When SrBr2·6H2O [P321, no. 150] is calculated with r2SCAN+rVV10 shifted to the HSE06 gap, the ordinary refractive index at 589 nm is 1.63 and the index of refraction for c-polarized light (589 nm) is 1.58. In the lab, SrBr2·6H2O (P321) shows a refractive index of 1.557 (single crystal, at 589 nm, in the basal plane) and a refractive index of 1.54 (at 589 nm, along c, grain immersion in white light). We ran r2SCAN+rVV10 shifted to the HSE06 gap on KGdMnTe3 [Cmcm, no. 63] and found that its a-axis refractive index at 589 nm is 3.04, its real part of the refractive index for E ∥ b at 589 nm is 2.68 and its index of refraction for c-polarized light (589 nm) is 3.09. We ran r2SCAN+rVV10 shifted to the HSE06 gap on TcO3Cl [P2_1/c, no. 14] and found that its n (λ = 589 nm, E at 14° to a) is 2.15, its real part of the refractive index for E ∥ b at 589 nm is 2.18 and its index of refraction at 589 nm for light polarized 48° from the c-axis is 2.19. When TlLaI [R-3m, no. 166] is calculated with r2SCAN shifted to the HSE06 gap + spin-orbit coupling, the ordinary refractive index at 589 nm is 3.63 and the index of refraction for c-polarized light (589 nm) is 3.36. When Rb2Na2BaF7 [C2/m] is calculated with r2SCAN shifted to the HSE06 gap, the index of refraction at 589 nm for light polarized 19° from the c-axis is 2.49, the real part of the refractive index for E ∥ b at 589 nm is 0.88 and the n (λ = 589 nm, E at 26° to a) is 1.51. When CaSc2Se4 [Cmcm, no. 63] is calculated with r2SCAN shifted to the HSE06 gap, the a-axis refractive index at 589 nm is 3.19, the real part of the refractive index for E ∥ b at 589 nm is 3.20 and the index of refraction for c-polarized light (589 nm) is 3.05. When Li3Ba2USe6 [C2/m, no. 12] is calculated with r2SCAN+rVV10 shifted to the HSE06 gap, the real part of the refractive index for E ∥ b at 589 nm is 2.62, the refractive index at 589 nm nearly normal to the bc plane is 2.62 and the index of refraction at 589 nm for light polarized 10° from the c-axis is 2.67. When K3Na3PbCl8 [R-3m, no. 166] is calculated with r2SCAN shifted to the HSE06 gap + spin-orbit coupling, the ordinary refractive index at 589 nm is 1.72 and the index of refraction for c-polarized light (589 nm) is 1.71. We ran r2SCAN shifted to the HSE06 gap on Mg2ZnWN4 [I-42m, no. 121] and found that its ordinary refractive index at 589 nm is 2.42 and its index of refraction for c-polarized light (589 nm) is 2.30. When ordered Mg0.5Hg0.5Se [P1, no. 1] is calculated with r2SCAN+rVV10 shifted to the HSE06 gap, the n (λ = 589 nm, E at 21° to a) is 2.72, the index of refraction at 589 nm for light polarized 44° from the c-axis is 3.04 and the index of refraction at 31° to the b-axis for a wavelength of 589 nm is 3.22. We ran r2SCAN+rVV10 shifted to the HSE06 gap on Cs3Sc2NpS6 [C2/m, no. 12] and found that its RI (λ = 589 nm, ⊥ ab plane) is 2.32, its index of refraction at 11° to the b-axis for a wavelength of 589 nm is 2.73 and its n (λ = 589 nm, E at 11° to a) is 2.77. We ran r2SCAN shifted to the HSE06 gap on K2Ni3S4 [Fmmm, no. 69] and found that its a-axis refractive index at 589 nm is 2.72, its real part of the refractive index for E ∥ b at 589 nm is 2.71 and its index of refraction for c-polarized light (589 nm) is 2.62. When C4H8CaO10P2 [P2/c] is calculated with r2SCAN+rVV10 shifted to the HSE06 gap, the index of refraction at 589 nm for light polarized 34° from the c-axis is 1.55, the n (λ = 589 nm, E at 50° to a) is 1.63 and the real part of the refractive index for E ∥ b at 589 nm is 1.65. We ran r2SCAN+U shifted to the HSE06 gap on trirutile-type LiFe2F6 and found that its ordinary refractive index at 589 nm is 1.57 and its index of refraction for c-polarized light (589 nm) is 0.62. We ran r2SCAN+rVV10 shifted to the HSE06 gap on CaSn2GeTe4 [P2/m, no. 10] and found that its n (λ = 589 nm, E at 28° to a) is 4.49, its index of refraction at 589 nm for light polarized 48° from the c-axis is 5.13 and its real part of the refractive index for E ∥ b at 589 nm is 5.30. We ran r2SCAN shifted to the HSE06 gap on SrTi(PO4)2 [C2/m, no. 12] and found that its index of refraction at 589 nm for light polarized 23° from the c-axis is 1.80, its real part of the refractive index for E ∥ b at 589 nm is 1.80 and its n (λ = 589 nm, E at 27° to a) is 1.87. When C7H6Cu2I2N2 [P21/c] is calculated with r2SCAN+rVV10 shifted to the HSE06 gap, the real part of the refractive index for E ∥ b at 589 nm is 1.98, the index of refraction for c-polarized light (589 nm) is 2.03 and the RI (589 nm, ⊥ bc plane) is 2.18. When C8H16B2CaN4 [Ccce, no. 68] is calculated with r2SCAN+rVV10 shifted to the HSE06 gap, the a-axis refractive index at 589 nm is 1.67, the real part of the refractive index for E ∥ b at 589 nm is 1.72 and the index of refraction for c-polarized light (589 nm) is 1.75. We ran r2SCAN+U+rVV10 shifted to the HSE06 gap on RbBiVI6 [P312, no. 149] and found that its ordinary refractive index at 589 nm is 2.34 and its index of refraction for c-polarized light (589 nm) is 2.22. When La4AsN2Te2 [C2/m] is calculated with r2SCAN+rVV10 shifted to the HSE06 gap, the RI (λ = 589 nm, ⊥ ab plane) is 2.40, the real part of the refractive index for E ∥ b at 589 nm is 2.69 and the a-axis refractive index at 589 nm is 3.06. When Y2Ti3O9 [Pnma, no. 62] is calculated with r2SCAN shifted to the HSE06 gap, the a-axis refractive index at 589 nm is 2.33, the real part of the refractive index for E ∥ b at 589 nm is 2.34 and the index of refraction for c-polarized light (589 nm) is 2.32. We ran r2SCAN+rVV10 shifted to the HSE06 gap on Tl2ReBr2Cl4 [I4/mmm, no. 139] and found that its ordinary refractive index at 589 nm is 2.24 and its index of refraction for c-polarized light (589 nm) is 2.29. We ran r2SCAN+rVV10 shifted to the HSE06 gap on Cs3Na2NpS6 [C2/m, no. 12] and found that its n (λ = 589 nm, E at 23° to a) is 2.73, its real part of the refractive index for E ∥ b at 589 nm is 2.77 and its index of refraction at 589 nm for light polarized 39° from the c-axis is 2.83. When Ca2BiZnO5 [Cmc2_1, no. 36] is calculated with r2SCAN shifted to the HSE06 gap, the a-axis refractive index at 589 nm is 2.12, the real part of the refractive index for E ∥ b at 589 nm is 2.46 and the index of refraction for c-polarized light (589 nm) is 2.14. When NiCrO4 [C2/m] is calculated with r2SCAN+U shifted to the HSE06 gap, the n (λ = 589 nm, E at 23° to a) is 2.41, the real part of the refractive index for E ∥ b at 589 nm is 2.44 and the index of refraction at 589 nm for light polarized 38° from the c-axis is 2.47. When Sr3USc2P6 [C2/m, no. 12] is calculated with r2SCAN shifted to the HSE06 gap, the refractive index (589 nm, nearly ⊥ ab plane) is 3.67, the real part of the refractive index for E ∥ b at 589 nm is 4.07 and the n (λ = 589 nm, E at 8° to a) is 4.21. When Sr3YCrO6 [R-3c, no. 167] is calculated with r2SCAN+U shifted to the HSE06 gap, the ordinary refractive index at 589 nm is 1.94 and the index of refraction for c-polarized light (589 nm) is 2.03. When Na3PO3Se [R3c, no. 161] is calculated with r2SCAN shifted to the HSE06 gap, the ordinary refractive index at 589 nm is 1.71 and the index of refraction for c-polarized light (589 nm) is 1.85. When K2AtCl [R-3m, no. 166] is calculated with r2SCAN shifted to the HSE06 gap + spin-orbit coupling, the ordinary refractive index at 589 nm is 1.78 and the index of refraction for c-polarized light (589 nm) is 1.79. We ran r2SCAN+rVV10 shifted to the HSE06 gap on Li2CeCl6 [P-31c] and found that its ordinary refractive index at 589 nm is 1.96 and its index of refraction for c-polarized light (589 nm) is 1.87. When Na3PrHo2Se6 [C2/m, no. 12] is calculated with r2SCAN+rVV10 shifted to the HSE06 gap, the RI (λ = 589 nm, ⊥ ab plane) is 2.41, the a-axis refractive index at 589 nm is 2.60 and the real part of the refractive index for E ∥ b at 589 nm is 2.60. We ran r2SCAN+rVV10 shifted to the HSE06 gap on TaBr2Cl2 [Immm, no. 71] and found that its a-axis refractive index at 589 nm is 2.55, its real part of the refractive index for E ∥ b at 589 nm is 2.38 and its index of refraction for c-polarized light (589 nm) is 2.17.